DFT (LDA) gives H4FeMnO4 (P2/m) (remark: not the ground state) a magnetic moment of 0.9 μB per atom.

In the lab, AlSb (F-43m) shows a volume of 28.86 Å³/atom (diffraction). DFT-PBE predicts that AlSb (F-43m) has a volume of 30 Å³ per atom.

SCAN predicts that NiCu3As2 (P-4m2) (remark: doubtful: it includes the strain energy of another functional's geometry) has a formation energy of -0.1 eV per atom.

DFT (LDA) predicts that RbGaCuN2 (P-4m2) (+3% [001] uniaxial strain) (remark: doubtful) has a uniaxial stress, positive in tension of 2.306 GPa.

DFT (LDA) gives Pt5InAs (P4/mmm) (remark: doubtful: it includes the strain energy of another functional's geometry) a formation energy of -0.3 eV per atom.

DFT-PBE gives Ni2PdSn (F-43m) (fixed Ni2CuSn cell) a magnetic moment of 0.0 μB per atom.

r2SCAN+D3(BJ) gives Bi3Sb3Se4S2 (P3m1) a lattice constant a of 4.096 Å, a lattice constant c of 23.13 Å, a density of 6.781 g/cm³, a mean distance to the nearest neighbour of 2.838 Å, a shortest distance from Se to its first shell of neighbours of 2.816 Å and a longest distance from Se to its first shell of neighbours of 3.078 Å.

MACE-MPA-0 (machine-learned potential) gives Al3B5N8 (P3m1) (remark: doubtful: it includes the strain energy of another functional's geometry) a formation energy of -0.6 eV per atom.

DFT-PBE gives YFeGa3 (P4/mmm) a volume of 17 Å³ per atom.

GFN1-xTB (tight binding) predicts that In4NP2As (R3m) has a shear modulus (Hill average) of 15.76 GPa, a Young's modulus (Hill average) of 43.52 GPa, an elastic constant C11 of 90.80 GPa, an elastic constant C12 of 46.97 GPa, an elastic constant C13 of 42.07 GPa and an elastic constant C33 of 102.0 GPa.

DFT-PBE gives InNaO (P4/mmm) a bulk modulus of 44 GPa.

DFT-PBEsol gives GeTiO4 (P63) (on the lattice of GeSiO4) a hole mass (harmonic mean over directions) of 2.655 m_e.

rev-vdW-DF2 predicts that alpha-GeSe (Pnma) has a shear modulus (Hill average) of 17.08 GPa, a Young's modulus (Hill average) of 42.82 GPa and a Poisson's ratio (Hill average) of 0.254.

CHGNet 0.3.0+D3(BJ) (machine-learned potential) predicts that tetragonal barium titanium oxide (under biaxial strain of +0.75% in the (100) plane) has an energy relative to the unstrained cell of 0.944 meV/atom and a mean in-plane stress, positive in tension of 1.487 GPa.

HSE06@PBE gives Ge3SiO8 (C2/m) (-2.4% [001] uniaxial strain) a calculated smallest direct gap of 4.402 eV.

In experiments on GaP (F-43m), the electron mass is 0.25 m_e (n-type, cyclotron mass, B along [100], pulsed-field cyclotron resonance). DFT-PBEsol gives gallium(III) phosphide (R-3m) (under biaxial strain of +0.5% in the (11-20) plane) (remark: doubtful) an electron effective mass of 0.26 electron masses.

DFT-PBEsol predicts that NbTiRu2O8 (P2/m) has a formation energy of -2.0 eV per atom.

DFT-r2SCAN gives Nb2WMoS8 (Pmm2) (under biaxial strain of -2% in the (010) plane) a density of states within about 0.4 eV of the Fermi level of 0.414 states/eV per atom.

DFT-PBE predicts that an isolated sheet of Ta4SeTe has a work function of 3.8 eV.

DFT (LDA) gives PdCo2Si6 (P-3m1) (under biaxial strain of -3% in the (10-10) plane) a lattice constant c of 9.467 Å, a density of 5.559 g/cm³, a mean distance to the nearest neighbour of 2.262 Å, a shortest distance from Pd to its first shell of neighbours of 2.399 Å, a longest distance from Pd to its first shell of neighbours of 2.528 Å and a strain normal to the (10-10) plane of 4.167 %.

PBE+D3(BJ) gives MoSSe (Cm) (+1% biaxial strain in the (100) plane) a volume of 19 Å³ per atom.

PBEsol+D3(BJ) gives Be3ZnS2Te2 (R3m) a volume of 19 Å³ per atom.

DFT-r2SCAN predicts that KMoAsCl2 (P-6m2) (fixed KTiAsCl2 cell) has a density of states within about 0.2 eV of the Fermi level of 0.228 states/eV per atom, a spin polarisation near the Fermi level of 1.70 % and a largest spin moment on one atom of 1.718 μB.

DFT-PBEsol gives YScGaN3 (P3m1) an elastic Debye temperature of 545.5 K.

As measured, MgAu (Pm-3m) has a volume of 17.48 Å³/atom (diffraction). DFT-PBEsol gives B2 MgAu a volume of 17 Å³ per atom.

DFT-PBE predicts that CaHfO2S (P4/mmm) (at 3 GPa) has a lowest optical phonon at the zone centre (negative if imaginary) of -209.1 cm⁻¹.

DFT-PBE predicts that In4Al3P7 (R3m) has an electron effective mass of 0.11 electron masses.

HSE03 gives an isolated sheet of GeSb2S4 (remark: doubtful) an ionization energy of 5.1 eV.

PET-OMat-S+D3(BJ) (machine-learned potential) gives Mg3ZnO4 (Cmmm) an energy relative to the R-3m structure of -1.94 meV/atom.

DFT-PBE gives Fe3Rh2Co3Ga2 (P4mm) a lattice constant a of 2.930 Å, a lattice constant c of 14.58 Å, a density of 9.146 g/cm³ and a mean distance to the nearest neighbour of 2.506 Å.

HSE06@PBE gives YGaAlN3 (Cm) (+1.5% uniaxial strain along [001]) a calculated band gap of 3.8 eV.

DFT-PBEsol gives an isolated sheet of SnPtS2Se2 (remark: doubtful) an ionization energy of 5.4 eV.